compound; symmetry; system; theory; result; measured
FeSi2 (iron disilicide); #225; -; DFT-PBEsol; lowest q = 0 optical phonon frequency ν_opt (minus sign if imaginary) 310.7 cm^-1; -
InGa3N2As2; #156; -; PET-MAD-S 1.6 (machine-learned potential); cell volume per atom 17.6 Å³/atom; -
Zr2AlC MAX phase; #194; -; TM; cell volume per atom 17.1 Å³/atom; -
InGaAl2N4; #121; -; HSE03; computed min. direct gap 2.912 eV; -
Ni8AgAu; P2/m; -; DFT-PBEsol; bulk modulus K 200 GPa; -
AlGa3PAsSb2; #6; -; r2SCAN+D4; "orientationally averaged effective hole mass (harmonic average) 0.133 mₑ; excess enthalpy over a mechanical mixture of Amm2 Ga4PAsSb2 and Amm2 Al4PAsSb2 2.835 meV per atom"; -
RbCd4P2As; #123; -; PET-OMat-S (machine-learned potential); lowest q = 0 optical phonon frequency ν_opt (minus sign if imaginary) 29.06 cm^-1; -
Sn3SiO8; #115; at p = 2.5 GPa; DFT-r2SCAN; cell volume per atom 12.2 Å³/atom; -
SrS3 (strontium trisulfide); #113; -; DFT-HSE06; formation energy per atom -1.09 eV per atom; -
TlGaF4; #123; same cell size and shape as CsGaF4; HSE06+BSE; "lowest direct exciton binding energy 1.069 eV; lowest bright exciton energy 4.920 eV; real part of the complex refractive index at 589 nm with excitonic effects 1.812"; -
ZnScInSSe3; #1; -; PET-OMat-S (machine-learned potential); formation energy per atom -0.92 eV per atom; -
Rh (rhodium metal); #194; biaxial ε_∥ = -1%, (0001) plane; MEAM (force field); cell volume per atom 13.5 Å³/atom; unstrained Rh (Fm-3m): volume = 13.75 Å³/atom (diffraction)